DFT results

Compound & Space group & Case & Functional & Remark & Result & expt. \\
\hline
Al4C2Si & - & (11-20) film, ~7 Å thick, indexed on the ordered crystal's axes, outermost Si replaced by Sn & r²SCAN & - & computed band gap 0.3 eV & - \\
delta-WN(11-20) slab & - & slab thickness = 10.0 Å & optB86b-vdW & - & average DOS within approximately ±0.2 eV of the Fermi level 0.451 states/eV per atom & - \\
NiPdGe2(100) slab & Pmn2_1, orthorhombic & slab thickness = 5.3 Å & PBE+rVV10L & doubtful: it includes the strain energy of another functional's geometry & specific surface energy 1.4 J m-2 & - \\
hexagonal-diamond Ge(11-20) slab & P6_3/mmc, hexagonal & H-terminated 10.0 Å slab & HSE & - & CBM depth below vacuum 3.2 eV & - \\
HgCuAuI4 & P222, orthorhombic & - & GGA-PBE & - & volume per atom 37 A^3/atom & - \\
InAlO3 & R3c & - & GGA-PBEsol & - & lowest Γ-point phonon frequency excluding acoustic modes (imaginary reported as negative) 145.8 1/cm & - \\
ZrGeSb(100) slab & P4/nmm, tetragonal & slab thickness = 3.8 Å & GGA-PBEsol & - & E_vac − EF 4.1 eV & - \\
K2SnAs2 & C2/c & Sb substituting for Sn, 1 in 6 & GGA-PBEsol & doubtful: it relaxed to a cell whose proportions differ from the given one's by over 8% & net spin magnetization integrated over the cell 1 Bohr magnetons; highest spin moment of any atom 0.073 Bohr magnetons & - \\
rutile CrO2 & P42/mnm & (100) surface, 6.7 Å film & GGA-PBE & - & E_vac − EF 6.1 eV & - \\
CdZn3S2SeTe & Cm, monoclinic & - & r²SCAN & - & effective mass of electrons 0.16 m_e & - \\
NiBNBi & P4/nmm, tetragonal & - & DFT-LDA & - & volume per atom 13 A^3/atom & - \\
PaPt3 & P63/mmc & - & GGA-PBEsol & - & volume per atom 18 A^3/atom & - \\
ordered CdSe0.5Te0.5(11-20) slab & P3m1, trigonal & slab thickness = 9.1 Å & DFT-LDA & - & CBM depth below vacuum 4.0 eV & - \\
Sn3ZrSe8 & P-3m1, trigonal & sheet, 1-layer slab & r2SCAN+D3(BJ) & - & CBM depth below vacuum 5.8 eV & - \\
Al6N5P & Cm, monoclinic & neutral point defect V_Al (site 1 of 6), cell size N_atoms = 36 & GGA-PBEsol & - & computed largest gap near EF 1.045 eV; computed energy separation between the highest filled and lowest empty states 0.298 eV & - \\
V2CN & P4/mmm & (110) surface, 8.3 Å film & GGA-PBEsol & doubtful: it includes the strain energy of another functional's geometry & specific surface energy 1.5 J m-2 & - \\
orthorhombic ScLaO3(100) slab & - & slab thickness = 11.5 Å & GGA-PBEsol & - & mean nearest-neighbor separation 2.111 Å; z_max − z_min of the slab's atomic positions 10.37 Å; separation of the closest pair of atoms 1.981 Å & - \\
Se & P3_121, trigonal & point defect Bi_Se, -2.25% biaxial strain in the (0001) plane, 1/27 doping & PET-OMat-S+D3(BJ) (machine-learned potential) & - & ΔE_sub -0.1 eV & - \\
PdHfSi & Pnma, orthorhombic & - & GGA-PBE & - & ΔHf -0.9 eV per atom & - \\
Ti2InC & P63/mmc & (11-20) surface, 7.8 Å film & r²SCAN & doubtful: it includes the strain energy of another functional's geometry & specific surface energy 2.4 J m-2 & - \\
WNbSe4 & P-6m2, hexagonal & - & r2SCAN+rVV10 & - & lattice constant a 3.381 Å; c 12.99 Å & - \\
SnCuAg2(100) slab & Pmn2_1, orthorhombic & slab thickness = 7.1 Å & GGA-PBEsol & doubtful: it includes the strain energy of another functional's geometry & specific surface energy 0.8 J m-2 & - \\
AlGaInAs3 & Imm2, orthorhombic & - & GGA-PBEsol & - & computed largest gap near EF 0.450 eV; computed energy separation between the highest filled and lowest empty states 0.450 eV & - \\
Cu & - & (001) film, ≈11-Å-thick layer & WC & - & computed band gap 0.0 eV & - \\
TiHfSr2O6 & I4/m, tetragonal & - & LDA+U & doubtful & hole effective mass (harmonic mean over directions) 2.040 m_e & - \\
Ga2La(11-20) slab & P6/mmm, hexagonal & slab thickness = 10.7 Å & GGA-PBEsol & - & mean nearest-neighbor separation 2.764 Å; z_max − z_min of the slab's atomic positions 8.762 Å; separation of the closest pair of atoms 2.466 Å & - \\
Al6Ag2ZnNb4Si3 & Pmm2, orthorhombic & - & GGA-PBEsol & - & average DOS within approximately ±0.4 eV of the Fermi level 0.343 states/eV per atom & - \\
Al2Ga3P4As(010) slab & Cm, monoclinic & slab thickness = 5.8 Å & GGA-PBE & doubtful: it includes the strain energy of another functional's geometry & specific surface energy 0.8 J m-2 & - \\
3C-SiC(110) slab & F-43m, cubic & H-terminated 15.4 Å slab & GGA-PBE & - & CBM depth below vacuum 3.4 eV & - \\
ordered CdSe0.8Te0.2 & I-4m2, tetragonal & - & PBE+D3(BJ) & - & computed largest gap near EF 0.347 eV; computed energy separation between the highest filled and lowest empty states 0.347 eV & CdSe0.8Te0.2 (alloy, P63mc): band gap = 1.56 eV (film, optical absorption) \\
HfZrSi2O8 & I-4m2 & neutral Si vacancy (site 1 of 2), 36-atom cell, from the pure elements & WC & doubtful: it includes the strain energy of another functional's geometry & formation energy 14.8 eV & - \\
TiRuGe & P4/nmm & Si substituting for Ge, 1 in 8 & PET-OMAD-S (machine-learned potential) & - & ΔE_sub -0.3 eV & - \\